Simulation summary

## Cu5Ta (P4/mmm)
EAM (force field) results
atomic volume: 13 Å3/atom

## OTi6 (Cmmm)
DFT (PBEsol) results
atomic volume: 15 Å3/atom
measured: OTi6 (P-31m): volume = 15.43 Å³/atom (diffraction)

## Ti2N (dititanium nitride) (P-3m1)
DFT (PBEsol) results
atomic volume: 12 Å3/atom
measured: Ti2N (I41/amd): volume = 12.58 Å³/atom (diffraction)

## I2PdTe (P2_1/m)
r2SCAN+D3(BJ) results
atomic volume: 31 Å3/atom

## Ti3Mo3IrCu (R3)
PET-MAD-S 1.6 (machine-learned potential) results
atomic volume: 15 Å3/atom

## CaO6PbSnSr (Pc)
GAM results
atomic volume: 14 Å3/atom

## BeZn4S3Te2 (R3m), -2% biaxial strain in the (10-10) plane
r2SCAN meta-GGA results
atomic volume: 22 Å3/atom

## Mo5Sc (C2/m), under an applied pressure of 3 GPa
WC results
atomic volume: 16 Å3/atom

## AgLaSSe2Sr (Cmcm)
HISS+SOC results
atomic volume: 26 Å3/atom

## CaH6Mg2 (P4/mmm)
DFT-LDA results
atomic volume: 11 Å3/atom

## Cd2Cs2SnTe4 (C2/m)
DFT (PBEsol) results
atomic volume: 37 Å3/atom

## TiRuAs (P-62m)
r2SCAN meta-GGA results
atomic volume: 15 Å3/atom

## KO2Sb (C2/c)
DFT (PBEsol) results
atomic volume: 19 Å3/atom

## AgPtTi6 (Pm-3)
r2SCAN+rVV10 results
atomic volume: 16 Å3/atom

## Cs2F6GaRb (C2/m)
r2SCAN meta-GGA results
atomic volume: 19 Å3/atom

## LaCo2B2 (I4/mmm), at 3 GPa
DFT-LDA results
atomic volume: 12 Å3/atom

## N (C2221), at 2 GPa
r2SCAN+D3(BJ)-ATM results
atomic volume: 16 Å3/atom

## cubic antiperovskite OPbSr3
SOGGA11 results
atomic volume: 30 Å3/atom
measured: volume = 27.32 Å³/atom (diffraction)

## A15 trichromium silicide, under biaxial strain of -3% in the (111) plane
r2SCAN+rVV10 results
atomic volume: 11 Å3/atom
measured: unstrained Cr3Si (Pm-3n): volume = 11.81 Å³/atom (diffraction)

## ordered AlP0.75As0.25 (I-42m), -1.2% strain applied along the [001] axis
PET-OMat-S (machine-learned potential) results
atomic volume: 21 Å3/atom

## CaF6Sn (P312)
PET-OMat-S (machine-learned potential) results
atomic volume: 16 Å3/atom

## TaN (P-62m)
HISS results
atomic volume: 11 Å3/atom
measured: volume = 11.34 Å³/atom (diffraction)

## chalcopyrite cadmium germanium diarsenide
GAM results
atomic volume: 28 Å3/atom

## P3Ta2 (P-6m2)
PET-MAD-S 1.6 (machine-learned potential) results
atomic volume: 17 Å3/atom

## GeHfMo (Pnma), +1% strain applied along the [010] axis
DFT (PBEsol) results
atomic volume: 17 Å3/atom

## InMnPd2 (Fm-3m), under an applied pressure of 10 GPa
PET-OMat-S (machine-learned potential) results
atomic volume: 15 Å3/atom

## Ag3Co4Si4 (I-43m)
DFT (PBEsol) results
atomic volume: 14 Å3/atom

## Pb3SeSn2Te4 (R3m)
rVV10 results
atomic volume: 34 Å3/atom

## InB4P5 (Imm2)
SevenNet-0 (machine-learned potential) results
atomic volume: 14 Å3/atom

## Al3InN6Sc2 (Pm)
DFT (PBEsol) results
atomic volume: 10 Å3/atom

## Tl2ZrBr6 (C2/m)
PET-MAD-S 1.6 (machine-learned potential) results
atomic volume: 33 Å3/atom

## Mg6SSe2Te3 (Pm), under biaxial strain of -1.2% in the (100) plane
r2SCAN meta-GGA results
atomic volume: 29 Å3/atom